How well do first-principles methods describe CeVSb3 (Pbcm)?

Net moment. Calculations give 0.09 μB/atom with r²SCAN+rVV10. In the lab it is 0.36 μB (saturation moment per atom).